First-principles data

## iron dititanate (FeTi2O5) [P-1], fluorine replacing oxygen (F_O) (next to 2 Fe and 2 Ti), 1 in 20
DFT (r2SCAN) results
lattice constant a: 5.123 Å
lattice constant b: 5.700 Å
lattice constant c: 7.096 Å
mean distance from the doped site to its 4 nearest neighbours: 2.230 Å
change in volume per atom: 1.005 %

## W2MoSe2Te4 [P3m1]
r2SCAN+rVV10 results
lattice constant a: 3.456 Å
lattice constant c: 21.52 Å

## Cs4Ag2PAs [Amm2]
hybrid DFT (HSE06) results
lattice constant a: 6.499 Å
lattice constant b: 11.11 Å
lattice constant c: 8.139 Å
density: 4.823 g/cm³
mean distance to the nearest neighbour: 3.107 Å
mean distance from Cs to its 15 nearest neighbours: 4.013 Å

## Ba2AgZn3 [Fmmm], gold replacing silver (Au_Ag), 1 in 4
DFT (r2SCAN) results
lattice constant a: 9.026 Å
lattice constant b: 9.331 Å
lattice constant c: 16.17 Å
mean distance from the doped site to its 3 nearest neighbours: 2.720 Å
change in volume per atom: -0.554 %

## SnSb2Te4 [R-3m], molybdenum replacing antimony (Mo_Sb), 1 in 8
r2SCAN+rVV10 results
lattice constant a: 4.308 Å
lattice constant c: 41.91 Å
mean distance from the doped site to its 6 nearest neighbours: 2.864 Å
change in volume per atom: -1.521 %

## CdZn2STe2 [I-4m2]
hybrid DFT (HSE06) results
lattice constant a: 4.270 Å
lattice constant c: 18.18 Å
density: 5.316 g/cm³
mean distance to the nearest neighbour: 2.568 Å
shortest distance between two atoms: 2.448 Å

## In2Al2PAs3 [P-4m2], selenium replacing phosphorus (Se_P), 1 in 4
DFT (r2SCAN) results
lattice constant a: 4.149 Å
lattice constant c: 11.73 Å
mean distance from the doped site to its 4 nearest neighbours: 2.713 Å
change in volume per atom: 1.415 %

## Cd2Hg3Zn2Te7 [P1], Ga substituting for Hg (site 3 of 3), 1 in 6
DFT (r2SCAN) results
lattice constant a: 4.549 Å
lattice constant b: 10.18 Å
lattice constant c: 11.15 Å
mean distance from the doped site to its 4 nearest neighbours: 2.734 Å
change in volume per atom: -0.188 %

## SnSb4Se7 [P21/m]
r2SCAN+rVV10 results
lattice constant a: 11.60 Å
lattice constant b: 4.021 Å
lattice constant c: 14.80 Å

## RbEuS2 [R-3m], phosphorus replacing sulfur (P_S), 1 in 14
DFT-PBEsol results
lattice constant a: 4.141 Å
lattice constant c: 22.56 Å
mean distance from the doped site to its 3 nearest neighbours: 2.847 Å
change in volume per atom: 0.625 %

## Pd9NiSn2 [P4/mmm], cadmium replacing palladium (Cd_Pd) (site 2 of 4), 2.78% Cd
DFT-PBEsol results
lattice constant a: 3.934 Å
lattice constant c: 11.72 Å
mean distance from the doped site to its 12 nearest neighbours: 2.841 Å

## Al5N2PAs2 [Imm2]
DFT (r2SCAN) results
lattice constant a: 3.585 Å
lattice constant b: 18.59 Å
lattice constant c: 4.930 Å
density: 3.475 g/cm³
mean distance to the nearest neighbour: 2.090 Å
mean distance from As to its 4 nearest neighbours: 2.389 Å

## Ta2RhCo [Pmmm]
DFT-PBEsol results
lattice constant a: 2.812 Å
lattice constant b: 3.690 Å
lattice constant c: 5.612 Å
density: 14.93 g/cm³
mean distance to the nearest neighbour: 2.700 Å
mean distance from Ta to its 12 nearest neighbours: 2.744 Å

## 1T-tin(IV) selenide
r2SCAN+D3(BJ) results
lattice constant a: 3.826 Å
lattice constant c: 6.220 Å
experiment: a = 3.811, c = 6.137 Å (powder X-ray diffraction)

## ScZnCrO4 [Imma], sulfur replacing oxygen (S_O) (next to 2 Cr, 1 Sc and 1 Zn), 1 in 16
DFT-PBEsol results
lattice constant a: 5.917 Å
lattice constant b: 6.177 Å
lattice constant c: 8.591 Å
mean distance from the doped site to its 4 nearest neighbours: 2.320 Å
change in volume per atom: 3.369 %

## InAl3N2P2 [Pm], silicon replacing indium (Si_In), 1 in 4
DFT (r2SCAN) results
lattice constant a: 5.822 Å
lattice constant b: 3.487 Å
lattice constant c: 6.124 Å
mean distance from the doped site to its 4 nearest neighbours: 2.004 Å
change in volume per atom: -2.398 %